First-principles data

[LDA (VWN)] calcium zirconate (space group Pm-3m), constrained to the CaGeO3 lattice: calculated smallest direct gap = 2.888 eV
[HSE06+D3(BJ)] 1T-tin diselenide (space group P-3m1), uniaxial [1-100] strain of +1.5%: calculated smallest direct gap = 1.768 eV [experiment: unstrained SnSe2 (CdI2 type, P-3m1): smallest direct gap 1.97 eV (single crystal, 77 K, allowed direct transitions, optical absorption edge)]
[evGW0@PBEsol] Rb2SeBr4 (space group I4/mmm): calculated smallest direct gap = 4.481 eV
[DFT (PBEsol)] CsRbAu2O4 (cesium rubidium gold oxide) (space group Amm2), at p = 3 GPa: calculated smallest direct gap = 1.875 eV
[GW (G₀W₀@r²SCAN)] CdSnGeZnO4 (space group Pm): calculated smallest direct gap = 1.841 eV
[SCAN] YInN2 (yttrium indium nitride) (space group I-42d): calculated smallest direct gap = 1.865 eV
[r2SCAN meta-GGA] NbAg3S2TeSe (space group Cm), (001)-plane biaxial strain: -2%: calculated smallest direct gap = 1.836 eV
[HSE06 hybrid DFT] TiSiC2 (space group P-4m2): calculated smallest direct gap = 1.057 eV
[HISS] AgTaCl6 (space group R-3), at 0.5 GPa: calculated smallest direct gap = 3.833 eV
[GW (G₀W₀@HSE06)] Ca2PtO4 (space group Cmmm): calculated smallest direct gap = 4.233 eV
[sX-LDA] Cd2Pb2SeTe3 (space group P3m1): calculated smallest direct gap = 1.772 eV
[HISS] Pb2Mg2SSe3 (space group P3m1): calculated smallest direct gap = 2.371 eV, hole mass (harmonic mean over directions) = 0.989 m_e
[HSE06 hybrid DFT] SrAl2C2 (strontium aluminum carbide) (space group P-3m1), (0001)-plane biaxial strain: +2.4%: calculated smallest direct gap = 2.238 eV
[HSE06+D3(BJ)] Bi2S2Te (space group C2/m), -0.75% uniaxial strain along [100]: calculated smallest direct gap = 1.766 eV, energy relative to the unstrained cell = 0.274 meV/atom, uniaxial stress, positive in tension = -0.456 GPa
[r²SCAN+D3(BJ)+SOC] Mg2HgSSe2 (space group P3m1): calculated smallest direct gap = 0.994 eV
[HSE06 hybrid DFT] K2LaAgI6 (potassium lanthanum silver iodide) (space group P-3m1): calculated smallest direct gap = 3.623 eV
[MGGAC] Ir4P4Te3S (space group R3), (0001) in-plane biaxial strain of +3%, no out-of-plane cell relaxation: calculated smallest direct gap = 1.917 eV
[HSE06 hybrid DFT] K4H3F (space group I4/mmm), at p = 3 GPa: calculated smallest direct gap = 4.823 eV
[r2SCAN meta-GGA] SrBaF2Br2 (space group P4mm): calculated smallest direct gap = 5.424 eV
[HSE06 hybrid DFT] SnHgLi2SeTe3 (space group Cm), +2.4% strain along [010], no Poisson relaxation: calculated smallest direct gap = 1.132 eV, energy relative to the unstrained cell = 3.164 meV/atom, uniaxial stress, positive in tension = 1.337 GPa
[HISS] zinc metagermanate (space group P-1): calculated smallest direct gap = 5.298 eV
[r²SCANh] In2Ga3N5 (indium gallium nitride) (space group I-4m2): calculated smallest direct gap = 1.477 eV [experiment: In2Ga3N5 (alloy, P63mc): band gap 2.05 eV (film, optical transmission)]
[EV93] Be4Si3CN8 (space group C2), uniaxial [001] strain of -1.2%: calculated smallest direct gap = 3.821 eV
[HSE06+D3(BJ)] silicon monotelluride (space group Cmc2_1): calculated smallest direct gap = 1.242 eV